Computed values

Within r2SCAN+rVV10, the (20-1) Sn4Se3S2 surface in C2/m (terminated by Se over Sn) is found to have a surface energy of 0.29 J m-2.
Within HSE06, interstitial H in RbPaS3 in Pm-3m is found to have a donor level (+1/0) above E_v of 1.53 eV, a donor level (+1/0) below E_c of 0.59 eV, an acceptor level (0/-1) above E_v of 1.82 eV and an acceptor level (0/-1) below E_c of 0.30 eV.
Substitutional erbium on the terbium site (Er_Tb) in Sr2TbAlSe5 in Cmc2_1 was studied in r2SCAN+rVV10 with HSE06 band edges, where its number of unpaired non-4f electrons (q = +1) equals 1 and its number of unpaired non-4f electrons (q = 0) equals 0.00.
Within r2SCAN with HSE06 band edges, Be on B's site in Pb2(BO3)Br in P321 (in the growth that favours it most) (remark: further charges may be stable) is found to have a defect formation energy at the valence band maximum (q = 0) of 1.68 eV and a defect formation energy at the valence band maximum (q = -1) of 2.49 eV.
Within HSE06, the (010) double perovskite Sr2NiUO6 surface (terminated by half a layer of O over half a layer of O and Sr, from the bulk band edges) is found to have an electron affinity of 3.41 eV.
the (100) monoclinic NiP2 surface (terminated by P over Ni, from the bulk band edges) was studied in r²SCAN, where its valence band maximum below the vacuum level equals 5.31 eV.
Within r²SCAN, the (110) BaFeN2 surface in Cmce (terminated by BaN over N, from the bulk band edges) is found to have an electron affinity of 2.63 eV.
Within r²SCAN, beta-NaCaAlF6 is found to have a V/N of 12.9 A^3/atom. In experiments on it, the volume is 12.95 Å³/atom (diffraction).